First-principles data

orthorhombic InGaTe2 [I222, #23]
functional: GW (G₀W₀@PBE)
remark: doubtful: the step to a band edge, which was taken from another method's bands, may not hold here
calculated direct gap Eg,dir: 0.458 eV

orthorhombic NbNi3 [Pmmn, #59], +1.5% biaxial strain parallel to (001)
functional: PBEsol
unit-cell edge length a: 4.257 Å
b lattice parameter: 5.118 Å
c-axis length: 4.435 Å
calculated density: 9.245 g/cm^3
mean NN distance: 2.494 Å
min. Ni–1NN distance: 2.482 Å
experimental value: NbNi3 (Pmmn): a = 4.25, b = 5.11, c = 4.54 Å (diffraction, on the paper's own axes)

Fe2PtPdNi2 [P2/m], +2.25% shear strain between [001] and [010]
functional: LAK
density of electronic states g(E) within roughly 0.2 eV on either side of the Fermi level: 0.685 states/eV per atom
spin polarization P close to the Fermi level: -57.37 %
maximum local spin moment: 3.221 μB

rhombohedral Zn2HfGeO6 [R3, #146]
functional: PBE
V/N: 10.9 Å³/atom

monoclinic CrOsO5 [C2/c, #15]
functional: r²SCAN
magnetic moment per atom: 0.00 μB/atom

NbWS2Se2 [P-6m2], +2% biaxial strain in the (0001) plane
functional: GFN1-xTB (tight binding)
V/N: 17.9 Å³/atom

orthorhombic Mg6SeSTe4 [C222, #21]
functional: PBE
calculated direct gap Eg,dir: 2.060 eV

SnGeO2 [Cmc21]
functional: r²SCAN
remark: doubtful: it includes the strain energy of another functional's geometry
formation energy per atom: -1.11 eV per atom

Sm2Co12P7 [P-6]
functional: PBE
formation energy per atom: -0.78 eV per atom

orthorhombic WTe2
functional: PBE+D3(BJ)
density of electronic states g(E) within roughly 0.4 eV on either side of the Fermi level: 0.290 states/eV per atom

tetragonal PbCaHf2O6 [P4/mmm, #123]
functional: RPBE
calculated E_gap: 3.41 eV

orthorhombic Sr2TiPbO6 [Amm2, #38]
functional: LDA+U
remark: doubtful
electron effective mass: 0.85 m_e